Q: What does r2SCAN give for Ru2ZnSi in Fm-3m?
A: The incompressibility is 251 GPa.

Q: What does r2SCAN give for BaBeO2 in Cmce?
A: The net spin moment is 0.00 μB/atom.

Task: estimate the r2SCAN result for Zn3GeAs2S2 in P-4m2.
Answer: E_f -0.58 eV/atom

Q: What does r²SCAN+rVV10 give for the (10-14) surface of MoIn26P26Cl in R3m?
A: The surface energy is 0.77 J/m².

Task: estimate the r²SCAN+U result for Y2MgNiO6 in P21/c.
Answer: calculated bandgap energy 1.93 eV

Q: What does HSE06 give for strontium selenogallate in Cccm?
A: The calculated bandgap energy is 2.78 eV.

Q: What does r²SCAN+rVV10 give for W3MoSe8 in P-6m2?
A: The net spin moment is 0.00 μB/atom.

Q: What does r2SCAN give for thallium(I) dichromate in R3m?
A: The cell volume per atom is 11.4 Å³ per atom.
As measured, Tl2Cr2O7 (P-1) has a volume of 16.72 Å³/atom (diffraction).